AgIn (P4/mmm) (started as Cmmm) was studied in r2SCAN meta-GGA, where its heat of formation equals 0.01 eV/atom.
Rb2Fe3SnF12 (R-3m) was studied in PBE+U, where its maximum atom-resolved spin moment equals 3.780 μ_B.
Within RPBE, hexagonal Ni1 Te2 Zr6 (P-62m) (+1.2% equibiaxial strain in (0001)) is found to have an average DOS within approximately ±0.2 eV of the Fermi level of 0.672 states/eV per atom, a total energy per atom referenced to zero strain of 3.863 meV per atom and a mean in-plane stress σ∥ (positive = tensile) of 2.273 GPa.
A free-standing 2D crystal of Br4 Fe1 Mn1 (in-plane uniaxial ε = +1%, ⊥ shortest lattice translation) was studied in DFT (PBEsol), where its magnetic moment per atom equals 1.50 μ_B/atom.
Within MACE-MPA-0 (machine-learned potential), tetragonal Eu2 Se1 Te1 (P4/mmm) is found to have a heat of formation of -1.84 eV/atom.
rhombohedral O1 P1 Y1 Zn1 (R-3m) was studied in MACE-MPA-0 (machine-learned potential), where its V/N equals 16.9 Å³ per atom.
NiCO3 (R-3c) was studied in revTPSS, where its magnetic moment per atom equals 0.00 μ_B/atom.
Within rSCAN, B2 NiMn (Pm-3m) is found to have a magnetic moment per atom of 2.37 μ_B/atom.
NaCl-type lanthanum antimonide was studied in SevenNet-l3i5 (machine-learned potential), where its V/N equals 35.1 Å³ per atom. In the lab, it shows a volume of 34.35 Å³/atom (diffraction).
Within SCAN, Fe2GeO (Cmmm) is found to have an average DOS within approximately ±0.2 eV of the Fermi level of 0.466 states/eV per atom, a Fermi velocity averaged over the Fermi surface of 3.508 10⁵ m/s, a spin polarization near EF of -37.09 % and a maximum atom-resolved spin moment of 2.871 μ_B.
rhombohedral Ge9 Si1 (R3m) was studied in GFN1-xTB (tight binding) (remark: doubtful: the gap is so narrow that the bands may be crossed or inverted), where its theoretical bandgap equals 0.06 eV.
Within revPBE+D3(BJ), hexagonal Al1 As3 B2 (P-6m2) is found to have an average DOS within approximately ±0.4 eV of the Fermi level of 0.260 states/eV per atom.
rhombohedral Pb2 Pd3 S2 (R-3m) was studied in SevenNet-0 (machine-learned potential), where its heat of formation equals -0.41 eV/atom.
GaAl3N4 (Pm) (-1% biaxial strain in the (010) plane) was studied in r2SCAN meta-GGA, where its lowest q = 0 optical phonon frequency ν_opt (minus sign if imaginary) equals 182.7 cm^-1, its average electronic part of the relative permittivity equals 4.445 and its static refractive index n(0) averaged over directions equals 2.108.
monoclinic Al1 B2 N4 Sc1 (Pm) (-3% uniaxial strain parallel to [001]) was studied in DFT (PBEsol), where its total energy per atom referenced to zero strain equals 6.965 meV per atom and its σ (uniaxial, tension positive) equals -8.450 GPa.
monoclinic As12 Fe2 Nb1 (C2/c) was studied in DFT (PBE), where its cell length a equals 17.78 angstrom, its b-axis length equals 6.126 angstrom, its unit-cell parameter c equals 11.46 angstrom and its β (conventional cell) equals 117.1 degrees.
Ru2FeTa (Fm-3m) was studied in DFT (PBEsol), where its Debye temperature ΘD from the average sound velocity equals 403.2 K.
ErAgNi6O8 (R-3) was studied in PBE+U, where its heat of formation equals -1.23 eV/atom.
trigonal C7 Ge1 Sn8 (P3m1) was studied in SCAN (remark: doubtful), where its average DOS within approximately ±0.4 eV of the Fermi level equals 0.143 states/eV per atom.
tetragonal Nb1 Ru1 (P4/mmm) (-1.2% uniaxial strain parallel to [110]) was studied in DFT (PBE), where its theoretical bandgap equals 0.00 eV.
trigonal Al4 C1 N3 Ti8 (P-3m1) (+2% (0001) biaxial strain, out-of-plane dimension fixed) was studied in LAK, where its average DOS within approximately ±0.4 eV of the Fermi level equals 0.429 states/eV per atom.
HfZrTiN3 (C2/c) was studied in r2SCAN meta-GGA, where its V/N equals 11.1 Å³ per atom.
Within GW (G0W0 from PBEsol), orthorhombic titanium orthosilicate (TiSiO4) (Cmmm) is found to have a theoretical smallest direct gap of 2.893 eV.
Within DFT-LDA, monoclinic Cd1 Cu1 O4 Sn2 (Pm) is found to have a heat of formation of -1.19 eV/atom.